Crystal	Space group	Case	Method	Remark	Bulk elastic modulus [GPa]	observed
tricobalt tetroxide	Fd-3m	-	revPBE+D3	D3 may have made this false	210	bulk modulus 190 GPa
dicalcium nitride	R-3m	-	BLYP, Reuss's bound, as under hydrostatic pressure	-	30	bulk modulus 45 GPa (synchrotron powder XRD in a diamond-anvil cell at room temperature)
wurtzite beryllia	-	-	AM05	-	213	bulk modulus 220 GPa (room temperature or extrapolated to static limit)
Ca2CuO3	Immm	-	BLYP	-	105	-
beryllium telluride	F-43m	-	r²SCANh	-	60	bulk modulus 66.8 GPa
c-boron nitride	-	-	DFT-r2SCAN	-	392	bulk modulus 400 GPa (zinc blende, Brillouin scattering)
MnP-type chromium arsenide	-	-	LAK	-	94	-
eta′-Cu6Sn5	-	-	optB86b-vdW	-	86	bulk modulus 84.4 GPa (ultrasonic pulse-echo)
rutile germania	P4_2/mnm	-	vdW-DF2	-	171	bulk modulus 265 GPa (rutile, single crystal, isothermal, K' assumed 4, diamond anvil cell XRD)
smithsonite (zinc carbonate)	-	-	DFT-PBEsol	-	131	bulk modulus 124 GPa (compression equation of state)
gadolinium aluminate perovskite	Pnma	-	PBEsol, Reuss's bound at 300 K, on the crystal relaxed again in that	-	188	bulk modulus 191 GPa (orthorhombic perovskite, single crystal, single-crystal XRD)
hcp cadmium metal	-	-	r²SCAN+D3	-	55	bulk modulus 48.8 GPa (hexagonal, single crystal, 300 K, Reuss value from single-crystal elastic constants)
potassium magnesium carbonate	R-3m	-	vdW-DF3-opt2	-	64	bulk modulus 57 GPa (single crystal, synchrotron single-crystal XRD in a diamond-anvil cell)
rock-salt RbI	Fm-3m	on the r2SCAN+rVV10 structure	RPA	-	13	bulk modulus 11.1 GPa (rock-salt)
Re2P	Pnma	on the r2SCAN structure	RPA	-	313	bulk modulus 304 GPa (powder)
CeCoIn5	P4/mmm	-	vdW-DF2	-	47	bulk modulus 78.2 GPa (tetragonal HoCoGa5 type, powder, 295 K, high-pressure x-ray diffraction)
L12 ZrRh3	Pm-3m	-	r²SCAN0	-	250	-
HfB2O5	P2_1/c	-	AM05	-	230	bulk modulus 223 GPa (single crystal, synchrotron single-crystal X-ray diffraction in a diamond anvil cell)
calcium metagermanate perovskite	Pnma	-	PET-OMat, Reuss's bound at 300 K, on a structure that the potential relaxed and DFT didn't	-	154	bulk modulus 194 GPa (GdFeO3-type perovskite, isothermal, from high-pressure compression)
orthorhombic perovskite lanthanum gallate	-	-	LAK	-	172	bulk modulus 172 GPa (isothermal equation of state from diffraction to 2.2 GPa)
hcp rhenium	-	-	vdW-DF3-opt2	-	379	bulk modulus 372 GPa (298 K, isothermal)
chromite (FeCr2O4)	-	-	DFT-PBE	-	178	bulk modulus 203.7 GPa (298 K, adiabatic)
orthorhombic calcium tin oxide	-	-	r²SCAN0	-	182	bulk modulus 163 GPa (GdFeO3-type perovskite, isothermal, from high-pressure compression)
TlSe-type thallium indium diselenide	-	-	revPBE+D3	-	30	-